DFT results

| compound | symmetry | case | theory | remark | result | experimental value |
|---|---|---|---|---|---|---|
| BaK₂B₃CN₂ | No. 5 | - | a learned potential, on a structure that the potential relaxed and DFT didn't | - | MLIP-relaxed volume (no DFT relaxation) 25.30 Å3/atom; MLFF formation energy E_form of the MLFF-optimised structure without DFT re-optimisation -0.647 eV atom⁻¹; MLIP energy above competing phases (MLIP-relaxed structure, no DFT relaxation) 65 meV atom⁻¹ | - |
| Sn₂Pt₂GeTe₂ | No. 216 | - | r²SCAN+rVV10 | - | mean atomic volume 26.3 Å3/atom | - |
| LiSr2Zn2GaN4 | Cm | - | r²SCAN | - | calculated energy band gap 1.46 eV | - |
| Ta₂SnO₆ | No. 15 | - | r²SCAN | - | net magnetic moment μ 0.00 μB per atom | - |
| BaAgB3O6 | C2221 | - | PBEsol | - | E_f -2.26 eV atom⁻¹ | - |
| spinel Ti₂MnO₄ | - | (110)-oriented surface | r²SCAN | - | E_surf 1.36 J/m² | - |
| Cu2ReCl6 | P321 | - | r²SCAN+rVV10 | - | largest atomic magnetic moment 1.72 Bohr magnetons; magnetisation μ0M 0.00 T; energy advantage of parallel spin alignment over the best alternative arrangement -22 meV per magnetic atom | - |
| Ga₂IrNiLa | No. 129 | (001)-oriented surface | r²SCAN | on the La side of (001), C next to La, H to Ir and La | r2SCAN CH₄(g) dissociative chemisorption barrier 0.57 eV; DFT-r2SCAN reaction barrier for CH₄ dissociation from the adsorbed molecular precursor 0.72 eV; r2SCAN transition-state energy for CH₄ dissociation 0.57 eV | - |
| U₂Tl₇NaO₁₀ | No. 1 | - | r²SCANh | - | calculated energy band gap 2.44 eV | - |
| Au₃CuHf₈ | No. 123 | (113)-oriented surface | r²SCAN | - | E_surf 1.83 J/m² | - |
| Cd₂Sr₃As₂S₂ | No. 166 | - | r²SCAN+rVV10 | - | compression modulus 54 GPa | - |
| Au2MoO4 | P42/mcm | - | r²SCAN | - | mean atomic volume 16.1 Å3/atom | - |
| Cu₄GeSiS₆ | No. 7 | (100)-oriented surface | r²SCAN | may be polar | E_surf 0.49 J/m² | - |
| AlY₂Si₂ | No. 71 | - | r²SCAN | - | mean atomic volume 20.4 Å3/atom | volume = 20.17 Å³/atom (diffraction) |
| Pd₇Fe₂ | No. 162 | - | r²SCAN | - | mean atomic volume 14.5 Å3/atom | - |
| Cu₂SeS | No. 33 | (010)-oriented surface | r²SCAN | - | WF 5.86 eV | - |
| Ba2Ru2Cu4As5 | I4/mmm | - | r²SCAN | - | E_f -0.55 eV atom⁻¹ | - |
| Ba2CaH6 | Fm-3m | - | r²SCAN | - | E_f -0.46 eV atom⁻¹ | - |
| AlLaI₆ | No. 2 | - | r²SCAN | - | E_f -1.27 eV atom⁻¹ | - |
| K₂Si₄O₉ | No. 113 | - | r²SCAN+rVV10 | - | mean atomic volume 16.8 Å3/atom | K2Si4O9 (P63/m): volume = 12.00 Å³/atom (diffraction) |
| GdBi11O12(SO3)6 | P1 | - | r²SCAN | - | E_f -1.46 eV atom⁻¹ | - |
| chalcopyrite AlCuS₂ | - | - | an optimally tuned hybrid (PBE-based) | - | optimally tuned short-range exact-exchange fraction 26.0 %; Wannier spread Ω of the orbital used for tuning 3.09 Å² | - |
| Lu₂I₂Cl | No. 12 | - | optB86b-vdW | - | net magnetic moment μ 0.00 μB per atom | - |
| Ru₂ZrHo₂Si₃ | No. 63 | - | r²SCAN | - | modulus of rigidity 74 GPa; Young's modulus of elasticity 187 GPa | - |
| Mg₂₄Tb₅ | No. 217 | - | r²SCAN | - | compression modulus 41 GPa | - |
| SnGeSi₂ | No. 122 | - | r²SCAN | - | E_f 0.10 eV atom⁻¹ | - |
| WTa₈ | No. 162 | face: (2 2 1) | r²SCAN+rVV10 | - | area-weighted mean surface energy from the Wulff construction 3.03 J/m²; fractional area of the dominant set of symmetry-equivalent faces on the Wulff polyhedron 38 %; flatness of the equilibrium crystal shape 1; crystal elongation from the Wulff construction 1.02; equilibrium morphology sphericity 0.95; energy of formation of a 5 nm nanocrystal 0.403 eV atom⁻¹ | - |
| HgPd₄Sb₁₂ | No. 204 | - | r²SCAN+rVV10 | - | mean atomic volume 25.2 Å3/atom | - |
| Sn₂GaPt₃Hf₃ | No. 44 | (010)-oriented surface | r²SCAN | - | E_surf 1.70 J/m² | - |
| Al₉Co₃Sc₂ | No. 15 | - | r²SCAN | - | E_f -0.54 eV atom⁻¹ | - |
| Hf₂PbCs₂O₆ | No. 139 | - | r²SCAN | - | area-weighted mean surface energy from the Wulff construction 0.21 J/m²; fractional area of the dominant set of symmetry-equivalent faces on the Wulff polyhedron 74 %; flatness of the equilibrium crystal shape 5.07; crystal elongation from the Wulff construction 1; equilibrium morphology sphericity 0.60; energy of formation of a 5 nm nanocrystal -2.611 eV atom⁻¹ | - |
| AgMnS2 | I-42d | (101) surface | r²SCAN | - | E_surf 0.49 J/m² | - |